Computed values

Co2Be2H [P4/mmm] was studied in r²SCAN, where its shear modulus equals 125 GPa and its E equals 311 GPa. Within r²SCAN+rVV10, InSbTe [P-3m1, No. 164] is found to have an E_f of -0.3 eV per atom. Within r²SCAN, yttrium titanium nitride (YTiN) [P-42_1m, No. 113] is found to have a calculated band-gap energy of 0.0 eV. L21 ScCo2Sn was studied in r²SCAN, where its max. atomic moment equals 1.31 Bohr magnetons, its magnetisation μ0M equals 0.00 T, its magnitude of the spin polarization at the Fermi level equals 0.00 % and its energy of the lowest non-ferromagnetic order relative to the ferromagnetic state equals -57 meV per magnetic atom. Measurements on it find an ordered moment of 0.55 μB (for Co, magnetization at 5 K) and a saturation moment per atom of 0.255 μB (at 4.2 or 5 K). Fe2O3·2H2O [C2, No. 5] was studied in r²SCAN+U+rVV10, where its max. atomic moment equals 3.68 Bohr magnetons, its magnetisation μ0M equals 0.00 T and its energy of the lowest non-ferromagnetic order relative to the ferromagnetic state equals -283 meV per magnetic atom. Within r²SCAN+DMFT at 600 K with a fixed double counting, paramagnetic, LaYCo4B4 [P4/mmm] (double counting: fixed, bands: r2scan, kelvin: 600) is found to have a gap in the paramagnetic DMFT spectral function of 0.0 eV, a m*/m_DFT from DMFT of 1.13, a Sommerfeld coefficient γ per formula unit from DMFT of 10.5 mJ/(mol K²), a maximum persistent local moment μ_loc (one Cartesian component, paramagnetic DMFT) of 0.03 Bohr magnetons and a max. local √⟨m_z²⟩ (DMFT) of 1.38 Bohr magnetons. Co2O(AsO4) [C2/c, No. 15] was studied in r²SCAN+U, where its max. atomic moment equals 2.93 Bohr magnetons, its magnetisation μ0M equals 0.00 T and its energy of the lowest non-ferromagnetic order relative to the ferromagnetic state equals -104 meV per magnetic atom. Within r²SCAN, radium osmium oxide (RaOs2O6) [P-1, No. 2] is found to have a K0 of 134 GPa. Within r²SCAN, manganese cobalt nickel germanide (MnCoNi2Ge2) [P3m1, No. 156] is found to have a calculated band-gap energy of 0.0 eV. iron tantalum selenide (Fe3TaSe5) [C2, No. 5] was studied in r²SCAN+rVV10 (remark: the magnetic order is undecided), where its max. atomic moment equals 3.25 Bohr magnetons, its magnetisation μ0M equals 0.22 T, its magnitude of the spin polarization at the Fermi level equals 55 % and its energy of the lowest non-ferromagnetic order relative to the ferromagnetic state equals -125 meV per magnetic atom. Within r²SCAN, gadolinium indium oxide (Gd3InO6) [R-3, No. 148] is found to have a K0 of 147 GPa. Rb7Li5Cd3Mn2Fe2Se14 [F222] was studied in r²SCAN+rVV10, where its stabilisation energy of spiral magnetic order with respect to the lowest-energy collinear order equals 0.0 meV per magnetic atom, its angular deviation δθ from collinearity for the nearest twisted spin pair in the magnetic spiral equals 0.00 ° and its spin rotation per unit length along the spiral propagation direction equals 0 ° per nm. Within r²SCAN+rVV10, InAlSnO4 [C2/m] is found to have a volume per atom of 14 Å³ per atom. Within r²SCAN+rVV10, SnGeO [C2/m, No. 12] is found to have a net magnetization of 0.0 μ_B/atom. Within r²SCAN, Cm2ZrO5 [C2/c, No. 15] is found to have a volume per atom of 15 Å³ per atom. Ba2SmMgN3 [Pnma] was studied in r²SCAN (remark: 4f moments left out), where its net magnetization equals 0.0 μ_B/atom.